Crystal  Symmetry  Method  Result  observed
rock-salt CaO  -  vdW-DF2  G_iso 74.4 GPa; isotropic Young's modulus 180 GPa; Poisson coefficient ν in the isotropic approximation 0.213; single-crystal elastic constant C11 202 GPa; single-crystal elastic constant C12 55.9 GPa; single-crystal elastic constant C13 55.9 GPa  shear modulus = 81.2 GPa (cubic), Young's modulus = 181 GPa (polycrystal, 273 K), Poisson's ratio = 0.212 (rock salt, 298 K, Hill average of single-crystal constants, ultrasonic pulse), C11 = 222 GPa (298 K), C12 = 61 GPa (rock-salt, single crystal, 300 K)
RhSb3  Im-3  DFT (r2SCAN)  G_iso 59.7 GPa; Poisson coefficient ν in the isotropic approximation 0.246; single-crystal elastic constant C12 49.7 GPa; single-crystal elastic constant C13 49.7 GPa; single-crystal elastic constant C44 52.6 GPa; single-crystal elastic constant C66 52.6 GPa  -
CsTi3Bi5  P6/mmm  BEEF-vdW  G_iso 13.4 GPa; isotropic Young's modulus 33.5 GPa; Poisson coefficient ν in the isotropic approximation 0.250; single-crystal elastic constant C11 72.9 GPa; single-crystal elastic constant C12 30.0 GPa; single-crystal elastic constant C13 9.7 GPa  -
cubic NaClO3  -  MS2  G_iso 14.9 GPa; isotropic Young's modulus 38.3 GPa; Poisson coefficient ν in the isotropic approximation 0.280; single-crystal elastic constant C11 53.4 GPa; single-crystal elastic constant C12 16.7 GPa; single-crystal elastic constant C13 16.7 GPa  shear modulus = 13.56 GPa (cubic, 298 K, Hill average of single-crystal constants, resonance), Poisson's ratio = 0.277 (cubic, 298 K, Hill average of single-crystal constants, resonance), C11 = 50.9 GPa (cubic, single crystal), C12 = 14.1 GPa (single crystal, 293 K, ultrasonic)
YbAgGe  P-62m  r²SCAN+D3  G_iso 36.8 GPa; isotropic Young's modulus 95.9 GPa; Poisson coefficient ν in the isotropic approximation 0.303; single-crystal elastic constant C11 118 GPa; single-crystal elastic constant C12 54.0 GPa; single-crystal elastic constant C13 68.8 GPa  C11 = 61.8 GPa (ZrNiAl type, single crystal, 4.2 K, ultrasonic phase comparison)
perovskite SrGeO3  -  DFT (LDA)  G_iso 138 GPa; isotropic Young's modulus 337 GPa; Poisson coefficient ν in the isotropic approximation 0.218; single-crystal elastic constant C11 349 GPa; single-crystal elastic constant C12 124 GPa; single-crystal elastic constant C13 124 GPa  -
zircon-type LuPO4  -  DFT (r2SCAN)  G_iso 75.7 GPa; isotropic Young's modulus 197 GPa; Poisson coefficient ν in the isotropic approximation 0.298; single-crystal elastic constant C11 304 GPa; single-crystal elastic constant C12 33.3 GPa; single-crystal elastic constant C13 108 GPa  shear modulus = 73.3 GPa (Hill average of elastic constants measured by Brillouin scattering), Young's modulus = 192.1 GPa (Hill average of elastic constants measured by Brillouin scattering), Poisson's ratio = 0.31 (Hill average of elastic constants measured by Brillouin scattering), C11 = 320 GPa (Brillouin scattering), C12 = 36 GPa (Brillouin scattering), C13 = 115 GPa (Brillouin scattering)
tetragonal GeO2  -  HSEsol  G_iso 157 GPa; isotropic Young's modulus 394 GPa; Poisson coefficient ν in the isotropic approximation 0.258; single-crystal elastic constant C11 353 GPa; single-crystal elastic constant C12 203 GPa; single-crystal elastic constant C13 194 GPa  shear modulus = 150 GPa (tetragonal, isotropic average), Young's modulus = 378 GPa (tetragonal, isotropic average), Poisson's ratio = 0.26 (tetragonal), C11 = 337.2 GPa (single crystal, ultrasonics), C12 = 188.2 GPa (rutile structure, 298 K), C13 = 187.4 GPa (rutile structure, 298 K)
Ti2AlN  P63/mmc  DFT (r2SCAN)  G_iso 130 GPa; isotropic Young's modulus 310 GPa; Poisson coefficient ν in the isotropic approximation 0.192; single-crystal elastic constant C11 339 GPa; single-crystal elastic constant C12 72.0 GPa; single-crystal elastic constant C13 93.8 GPa  shear modulus = 112 GPa (ultrasonic pulse echo), Young's modulus = 285 GPa (211 MAX phase), Poisson's ratio = 0.18 (MAX phase, hexagonal)
yttrium gallium oxide (Y3Ga5O12)  No. 230  hybrid DFT (HSE06)  G_iso 90.8 GPa; isotropic Young's modulus 232 GPa; Poisson coefficient ν in the isotropic approximation 0.277; single-crystal elastic constant C11 286 GPa; single-crystal elastic constant C12 117 GPa; single-crystal elastic constant C13 117 GPa  shear modulus = 92 GPa (garnet, single crystal, average from measured elastic constants, Brillouin scattering), Young's modulus = 235 GPa (garnet, single crystal, average from measured elastic constants, Brillouin scattering), Poisson's ratio = 0.28 (garnet, single crystal, average from measured elastic constants, Brillouin scattering), C11 = 290 GPa (garnet), C12 = 117.3 GPa (garnet, single crystal, 300 K)
BaV2O6·H2O  No. 19  PBE+D3  G_iso 17.1 GPa; isotropic Young's modulus 44.1 GPa; Poisson coefficient ν in the isotropic approximation 0.289; single-crystal elastic constant C11 60.3 GPa; single-crystal elastic constant C12 30.6 GPa; single-crystal elastic constant C13 25.0 GPa  -
ytterbium titanium oxide (Yb2Ti2O7)  No. 227  SCAN  G_iso 113 GPa; isotropic Young's modulus 287 GPa; Poisson coefficient ν in the isotropic approximation 0.270; single-crystal elastic constant C11 376 GPa; single-crystal elastic constant C12 124 GPa; single-crystal elastic constant C13 124 GPa  -
perovskite NdScO3  -  DFT-PBE  G_iso 80.7 GPa; isotropic Young's modulus 207 GPa; Poisson coefficient ν in the isotropic approximation 0.282; single-crystal elastic constant C11 269 GPa; single-crystal elastic constant C12 107 GPa; single-crystal elastic constant C13 117 GPa  -
β-Ga2O3  No. 12  revPBE  G_iso 65.8 GPa; isotropic Young's modulus 172 GPa; Poisson coefficient ν in the isotropic approximation 0.306; single-crystal elastic constant C11 198 GPa; single-crystal elastic constant C12 106 GPa; single-crystal elastic constant C13 107 GPa  shear modulus = 79.9 GPa (single crystal, resonant ultrasound spectroscopy), Young's modulus = 261 GPa (β, single crystal, thin suspended crystal, nanomechanical resonator), Poisson's ratio = 0.295 (β, Voigt average from measured single-crystal stiffnesses)
pyrite-type PtSb2  No. 205  DFT (r2SCAN)  G_iso 70.5 GPa; isotropic Young's modulus 176 GPa; Poisson coefficient ν in the isotropic approximation 0.250; single-crystal elastic constant C11 245 GPa; single-crystal elastic constant C12 53.8 GPa; single-crystal elastic constant C13 53.8 GPa  C11 = 260 GPa (pyrite, single crystal, 298 K, ultrasonic pulse-echo), C12 = 68 GPa (pyrite, single crystal, 298 K, ultrasonic pulse-echo)
niobium aluminum carbide (Nb4AlC3)  No. 194  DFT (LDA)  G_iso 160 GPa; isotropic Young's modulus 392 GPa; Poisson coefficient ν in the isotropic approximation 0.226; single-crystal elastic constant C11 464 GPa; single-crystal elastic constant C12 138 GPa; single-crystal elastic constant C13 146 GPa  shear modulus = 127 GPa, Young's modulus = 306 GPa, Poisson's ratio = 0.2 (413 MAX phase)
Nb2SnC MAX phase  -  HSE06+D3  G_iso 107 GPa; isotropic Young's modulus 273 GPa; Poisson coefficient ν in the isotropic approximation 0.278; single-crystal elastic constant C11 315 GPa; single-crystal elastic constant C12 119 GPa; single-crystal elastic constant C13 163 GPa  Young's modulus = 216 GPa
chromium silicide (Cr3Si)  No. 223  BEEF-vdW  G_iso 155 GPa; isotropic Young's modulus 385 GPa; Poisson coefficient ν in the isotropic approximation 0.239; single-crystal elastic constant C11 484 GPa; single-crystal elastic constant C12 127 GPa; single-crystal elastic constant C13 127 GPa  shear modulus = 137 GPa, Young's modulus = 350 GPa, Poisson's ratio = 0.286, C11 = 415.5 GPa (single crystal, ultrasonic wave speeds), C12 = 98.7 GPa
orthorhombic SmAlO3  -  rev-vdW-DF2  G_iso 117 GPa; isotropic Young's modulus 291 GPa; Poisson coefficient ν in the isotropic approximation 0.244; single-crystal elastic constant C11 294 GPa; single-crystal elastic constant C12 103 GPa; single-crystal elastic constant C13 112 GPa  shear modulus = 123 GPa (perovskite, isotropic aggregate value)
YAB (YAl3(BO3)4)  R32  vdW-DF3-opt2  G_iso 82.1 GPa; isotropic Young's modulus 216 GPa; Poisson coefficient ν in the isotropic approximation 0.316; single-crystal elastic constant C11 391 GPa; single-crystal elastic constant C12 206 GPa; single-crystal elastic constant C13 95.6 GPa  C11 = 404.7 GPa (295 K, ultrasonic pulse-echo), C12 = 211.4 GPa (295 K, ultrasonic pulse-echo), C13 = 97.5 GPa (295 K, ultrasonic pulse-echo)
antifluorite Mg2Ge  Fm-3m  r²SCAN+D4  G_iso 50.7 GPa; isotropic Young's modulus 117 GPa; Poisson coefficient ν in the isotropic approximation 0.158; single-crystal elastic constant C11 126 GPa; single-crystal elastic constant C12 22.4 GPa; single-crystal elastic constant C13 22.4 GPa  shear modulus = 46.8 GPa (Voigt average from measured stiffnesses), C11 = 118 GPa (single crystal, 298 K, adiabatic), C12 = 23 GPa (sound velocities)
zinc-blende CdSe  -  PBE+D3  G_iso 13.8 GPa; isotropic Young's modulus 38.0 GPa; Poisson coefficient ν in the isotropic approximation 0.374; single-crystal elastic constant C11 60.2 GPa; single-crystal elastic constant C12 45.1 GPa; single-crystal elastic constant C13 45.1 GPa  CdSe (F-43m): Young's modulus = 53 GPa (film, on GaSb (211)B substrate, nanoindentation); CdSe (P63mc): shear modulus = 15 GPa (polycrystal, 298 K), Poisson's ratio = 0.37
NaBrO3  P213  vdW-DF-cx  G_iso 17.8 GPa; isotropic Young's modulus 44.1 GPa; Poisson coefficient ν in the isotropic approximation 0.237; single-crystal elastic constant C11 56.6 GPa; single-crystal elastic constant C12 13.7 GPa; single-crystal elastic constant C13 13.7 GPa  shear modulus = 16.68 GPa (cubic, single crystal, 298 K, Hill average of single-crystal constants, adiabatic, ultrasonic pulse), Poisson's ratio = 0.265 (cubic, single crystal, 298 K, Hill average of single-crystal constants, adiabatic, ultrasonic pulse), C11 = 54.5 GPa (cubic, single crystal, 298 K), C12 = 17.1 GPa (at 298 K, by ultrasonic pulse superposition)
wurtzite ZnS  -  optB86b-vdW  G_iso 32.2 GPa; isotropic Young's modulus 84.3 GPa; Poisson coefficient ν in the isotropic approximation 0.310; single-crystal elastic constant C11 120 GPa; single-crystal elastic constant C12 56.6 GPa; single-crystal elastic constant C13 42.6 GPa  shear modulus = 33.3 GPa (single crystal), Young's modulus = 87.3 GPa (single crystal), Poisson's ratio = 0.31 (single crystal), C11 = 122 GPa (single crystal, ultrasonic), C12 = 59 GPa (single crystal, ultrasonic), C13 = 50.9 GPa